DFT results

| Compound | Space group | Functional | Enthalpy of formation [eV/atom] | expt. |
|---|---|---|---|---|
| CoVO3 | No. 62 | r2SCAN+U | -2.01 | - |
| MnVO3(SO4) | P21 | r2SCAN+rVV10 | -1.97 | - |
| CuNiO2 | P21/m | DFT (r2SCAN) | -0.92 | - |
| Ra2HgBi2 | No. 139 | r2SCAN+rVV10 | -0.67 | - |
| Ba2PbTiO6 | No. 225 | DFT-PBE | -2.37 | - |
| B3 aluminum antimonide | - | DFT-PBE | -0.17 | formation enthalpy -50.4 kJ/mol |
| Rh2VSn | No. 139 | DFT-PBE | -0.40 | - |
| LiOsRh2 | No. 44 | DFT-PBE | 0.03 | - |
| VCo5Pt2 | No. 47 | DFT (r2SCAN) | -0.16 | - |
| RbBe2PS | Amm2 | DFT (r2SCAN) | -0.83 | - |
| Ba2AlMoO6 | No. 139 | r2SCAN+U | -2.90 | - |
| Rh3Ga | No. 221 | DFT (r2SCAN) | -0.28 | - |